First-principles data

In the lab, MoO3 (Pnma) shows a density of 4.696 g/cm³ (299 K). In the lab, MoO3 (orthorhombic alpha-MoO3, Pnma) shows a smallest direct gap of 3.2 eV (nanostructure, diffuse reflectance spectroscopy). molybdenum oxide (MoO3) in Pnma was studied in HSE, where its computed smallest direct band-gap energy E_g,dir equals 4.47 eV, its theoretical density equals 4.09 g/cm³ and its formation energy ΔE_cp relative to the most competing phases equals 25 meV atom⁻¹.
Within HSE, ordered Ac2Te0.5Se0.5S2 in P2/m is found to have a computed smallest direct band-gap energy E_g,dir of 3.11 eV and a bandgap calculated with spin–orbit coupling (SOC) of 3.03 eV.
When CuBS2 (I-42d) is measured, the band gap is 3.61 eV (powder, UV-Vis diffuse reflectance). Within HSE, CuBS2 in I-42d is found to have a computed smallest direct band-gap energy E_g,dir of 2.77 eV.
O12 P3 Ta1 Ti1 in R3c was studied in r2SCANh, where its computed smallest direct band-gap energy E_g,dir equals 4.44 eV, its bandgap calculated with spin–orbit coupling (SOC) equals 4.42 eV, its theoretical density equals 3.63 g/cm³ and its formation energy ΔE_cp relative to the most competing phases equals -16 meV atom⁻¹.
Within HSE, silver tungsten sulfide (Ag2W5S12) in P2 is found to have a computed smallest direct band-gap energy E_g,dir of 2.04 eV and a bandgap calculated with spin–orbit coupling (SOC) of 1.62 eV.
ordered Sn0.5Ge1.5O3 in R3 was studied in HSE, where its computed smallest direct band-gap energy E_g,dir equals 4.28 eV and its bandgap calculated with spin–orbit coupling (SOC) equals 3.61 eV.
Within r²SCAN, Au1 Ge1 P1 in R3m is found to have a computed smallest direct band-gap energy E_g,dir of 1.50 eV.
Ba1 S3 Te1 in P2_1/m was studied in HSE, where its computed smallest direct band-gap energy E_g,dir equals 2.43 eV and its bandgap calculated with spin–orbit coupling (SOC) equals 2.42 eV.
potassium molybdenum sulfide (K2Mo3S4) in R-3 was studied in HSE, where its computed smallest direct band-gap energy E_g,dir equals 1.02 eV and its bandgap calculated with spin–orbit coupling (SOC) equals 0.86 eV.
Ba3Tb2O4(O2)2 in Cmce was studied in HSE (remark: 4f levels left out), where its computed smallest direct band-gap energy E_g,dir equals 3.88 eV.
Within HSE, Ba3 N1 O4 P1 in P2_1/c is found to have a computed smallest direct band-gap energy E_g,dir of 4.67 eV and a bandgap calculated with spin–orbit coupling (SOC) of 4.63 eV.
lanthanum scandium oxide (La3Sc5O12) in Pm was studied in HSE, where its computed smallest direct band-gap energy E_g,dir equals 5.81 eV, its bandgap calculated with spin–orbit coupling (SOC) equals 5.80 eV, its theoretical density equals 5.40 g/cm³ and its formation energy ΔE_cp relative to the most competing phases equals 59 meV atom⁻¹.
Within HSE, magnesium zinc oxide (Mg15Zn4O19) in P6_3 is found to have a computed smallest direct band-gap energy E_g,dir of 4.60 eV, a theoretical density of 3.44 g/cm³ and a formation energy ΔE_cp relative to the most competing phases of 70 meV atom⁻¹.
W3Se5S in Cmc21 was studied in HSE, where its computed smallest direct band-gap energy E_g,dir equals 1.78 eV and its bandgap calculated with spin–orbit coupling (SOC) equals 1.58 eV.
As measured, SrO (Fm-3m) has a smallest direct gap of 5.79 eV (at X, at an unstated temperature, by optical measurements, on a single crystal). Within HSE, strontium oxide (SrO) in P6_3/mmc is found to have a computed smallest direct band-gap energy E_g,dir of 4.97 eV.
Within r2SCAN+rVV10, N2 Te1 Zr2 in I4/mmm is found to have a computed smallest direct band-gap energy E_g,dir of 1.44 eV.